Computed values

At the DFT-HSE06 level, Li6CS (P4/mmm) shows a computed smallest valence-to-conduction band separation at the same k-point of 2.26 eV. According to r²SCAN+U, Mg2NiIrO6 (R3) (remark: the magnetic order is undecided) has a magnetization M of 0.00 Bohr magnetons per atom. At the DFT-HSE06 level, CsCaAlF6 (F-43m) shows a computed smallest valence-to-conduction band separation at the same k-point of 9.47 eV and a crystallographic density D_x of 3.61 g/cm3. At the DFT-PBE level, CsSrYCl6 (P312) shows a crystallographic density D_x of 2.44 g/cm3, an energy relative to the most stable decomposition products of -4 meV per atom and a cohesion energy of 4.06 eV/atom. According to DFT-r2SCAN, KMnF4 (Fdd2) has a volume per atom of 14.2 A^3/atom. Measurements on KMnF4 (P21/c) find a volume of 14.23 Å³/atom (diffraction). At the r²SCAN+U level, NiMnRh2O6 (R3) (remark: the magnetic order is undecided) shows a maximum local moment m_max of 2.91 μB, a magnetization of 0.58 T and a magnetic energy difference ΔE = E_other − E_FM (lowest-energy other order) of 0.0 meV per magnetic atom. According to DFT-r2SCAN, CeIrB (P212121) has a formation energy per atom of -0.72 eV/atom. According to r²SCAN+D4, LuAgSe2 (P-421m) has a crystallographic density D_x of 7.89 g/cm3 and an energy relative to the most stable decomposition products of 4 meV per atom. In experiments on LuAgSe2 (orthorhombic, AgErSe2 type, P212121), the density is 7.64 g/cm³ (X-ray density). According to r²SCANh, Ra2LaNbO6 (C2/m) has a formation energy per atom of -3.25 eV/atom. At the DFT-r2SCAN level, ThMgAl (I4/mmm) (spin-unpolarized) shows a bulk modulus of 63 GPa. At the DFT-HSE06 level, AgBiTe2 (P3m1) shows a computed band gap of 0.83 eV. In the lab, AgBiTe2 (rocksalt (B1), Fm-3m) shows a band gap of 0.3 eV. At the r²SCAN+U level, TiWO4 (I41md) shows a magnetization M of 0.33 Bohr magnetons per atom. At the r²SCAN+rVV10 level, Na2EuPt3P3 (P-62m) shows a crystallographic density D_x of 8.15 g/cm3. According to r²SCAN+U, YMnFeO4 (R3m) has a maximum local moment m_max of 4.04 μB, a magnetization of 0.00 T and a magnetic energy difference ΔE = E_other − E_FM (lowest-energy other order) of -128 meV per magnetic atom. According to DFT-r2SCAN, Rb3NiO3 (C2/m) has a volume per atom of 19.6 A^3/atom. At the r²SCAN+rVV10 level, Sr3ZnS4 (R3m) shows a magnetization M of 0.00 Bohr magnetons per atom. At the DFT-HSE06 level, vacancy-ordered double perovskite K2PdCl6 (Fm-3m) shows a computed band gap of 2.15 eV. According to DFT-r2SCAN, rhombohedral Ca3SiO5 (R3m) has a magnetization M of 0.00 Bohr magnetons per atom. At the DFT-r2SCAN level, hexagonal close-packed Ti shows a crystallographic density D_x of 4.59 g/cm3, an energy relative to the most stable decomposition products of 22 meV per atom, a cohesion energy of 4.67 eV/atom and a D(E_F) of 0.81 per eV per atom. Experimentally, it has a density of 4.5 g/cm³ (wire) and a cohesive energy of 473 kJ/mol (heat of atomization). At the DFT-r2SCAN level, RhPtGa (Pnma) shows a computed band gap of 0.00 eV. According to DFT-r2SCAN, TiFe6Ga2Ge4 (P6/mmm) has a formation energy per atom of -0.17 eV/atom. According to DFT-r2SCAN, BaCoMnOS2 (Pmm2) has a formation energy per atom of -1.63 eV/atom. According to rev-vdW-DF2, Cs4IBr3 (Im-3m) has a volume per atom of 41.2 A^3/atom. At the r²SCAN+D4 level, AuXeF5 (Cm) shows a crystallographic density D_x of 5.94 g/cm3 and an energy relative to the most stable decomposition products of 15 meV per atom.